Calculated properties

| Crystal | Space group | Case | Functional | Remark | Result | experimental value |
|---|---|---|---|---|---|---|
| magnesium cobaltite | Fd3̄m | - | PBE+U | - | formation energy from the elements -1.87 eV atom⁻¹ | - |
| Ag₂GaTe₄V | I4̄ | +3% [001] uniaxial strain | BLYP | - | average volume per atom 33.7 Å^3/atom | - |
| olivine magnesium orthosilicate | - | -1.6% [100] uniaxial strain | DFT-PBEsol | - | average volume per atom 10.3 Å^3/atom | unstrained Mg2SiO4 (Pnma): volume 10.34 Å³/atom (diffraction) |
| AgS₂Y | R3̄m | in the KYS₂ lattice | hybrid DFT (HSE06) | - | calculated direct band gap 2.708 eV | - |
| AsGaIn₂Y₂ | Amm2 | - | PET-MAD-S 1.6 (machine-learned potential) | - | G_VRH 19.22 GPa; Hill-averaged Young's modulus 50.81 GPa; isotropic Poisson ratio (VRH) 0.322; longitudinal wave velocity of the polycrystalline aggregate 3.336 km s⁻¹; transverse elastic wave velocity in the polycrystal 1.710 km s⁻¹; elastic-constant Debye temperature T_D 199.8 K | - |
| O₆Pb₂SnTi | Fm3̄m | +1% [110] uniaxial strain | DFT-PBEsol | - | calculated band gap 2.55 eV | - |
| BaSnF6 | R-3 | -0.75% biaxial strain in the (0001) plane | DFT-PBE | doubtful | hole conductivity effective mass (directional harmonic mean) 5.062 m_0 | - |
| Cu₂LiLu | Fm3̄m | - | DFT-PBEsol | - | lowest zone-centre optic mode frequency (negative when imaginary) 91.49 cm^-1 | - |
| tungsten ditelluride | - | 2D form, +3% in-plane biaxial strain | HSE06@PBE | - | calculated direct band gap 1.267 eV | - |
| B₂MnTa | Amm2 | biaxially strained by -0.75% in the (010) plane | DFT-PBEsol | - | largest B–ligand distance in the first coordination shell 1.785 angstrom; out-of-plane strain normal to (010) 0.562 % | - |
| AsIn₃PSb | Imm2 | - | DFT-PBE | - | formation energy from the elements -0.18 eV atom⁻¹ | - |
| B2 YZn | Pm-3m | -1% biaxial strain in the (111) plane | DFT (LDA) | - | average volume per atom 20.7 Å^3/atom | unstrained YZn (Pm-3m): volume 22.56 Å³/atom (diffraction) |
| SSe₃Ti₂ | P3m1 | - | PBE+D3(BJ) | - | density ρ 5.071 g cm⁻³; average nearest-neighbor distance 2.495 angstrom; cell length a 3.447 angstrom; length of lattice vector c 11.61 angstrom; ⟨d_NN⟩ (Ti site, 6-fold coordination) 2.508 angstrom | - |
| Al₃InSb₄ | Pmm2 | biaxially strained by -2.25% in the (100) plane | DFT-PBE | - | average volume per atom 30.7 Å^3/atom | - |
| KNbS₃ | R3m | - | DFT-PBE | - | ε(0) 27.1 | - |
| cubic perovskite barium titanate | - | -1% [001] uniaxial strain | revPBE | - | average electron effective mass 0.58 m_0 | BaTiO3 (P4mm): electron mass 6.5 m_e (n-type) |
| Ge₇Si₅ | Cm | biaxially strained by -1.2% in the (001) plane | DFT-PBEsol | - | average volume per atom 21.3 Å^3/atom | - |
| MoTi | Pm3̄m | in the WMo lattice | SevenNet-0 (machine-learned potential) | without LO-TO splitting | highest phonon wavenumber at q = 0 (without LO–TO splitting) 143 cm^-1 | - |
| MnCoS | F-43m | - | revTPSS | - | average volume per atom 13.0 Å^3/atom | - |
| aluminum tantalate | Cmc2₁ | +3% [001] uniaxial strain | DFT-PBE | - | average volume per atom 12.4 Å^3/atom | unstrained AlTaO4 (C2/m): volume 11.73 Å³/atom (diffraction) |
| C₅GeSi₄ | I4̄ | - | GFN1-xTB (tight binding) | - | transverse elastic wave velocity in the polycrystal 6.098 km s⁻¹; elastic-constant Debye temperature T_D 891.4 K | - |
| NbO₅V | Pmn2₁ | -3% [010] uniaxial strain | DFT (r2SCAN) | - | average volume per atom 12.8 Å^3/atom | - |
| indium telluride chloride | P6₃mc | - | PW91 | doubtful: it includes the strain energy of another functional's geometry | formation energy from the elements -0.58 eV atom⁻¹ | - |
| AlBa₄ScSe₁₀Y₂ | Cm | - | hybrid DFT (HSE06) | - | calculated direct band gap 2.552 eV | - |